Simulation summary

## Lu2Si3N4O3 (P-421m)
HSE06@PBE results
calculated band gap: 3.91 eV

## RbKS3 (Cmc21)
HSE06@PBE results
calculated band gap: 2.39 eV

## EuGe2-type calcium disilicide, (11-20) face, 11.6 Å slab
PBE results
calculated band gap: 0.00 eV
lab value: bulk CaSi2 (3-layer polytype, R-3m): band gap = 0 eV (metallic, no gap)

## TiNiSi (F-43m), (110) surface, 7.8 Å film
PBEsol results
remark: doubtful: the gap is so narrow that the bands may be crossed or inverted
calculated band gap: 0.12 eV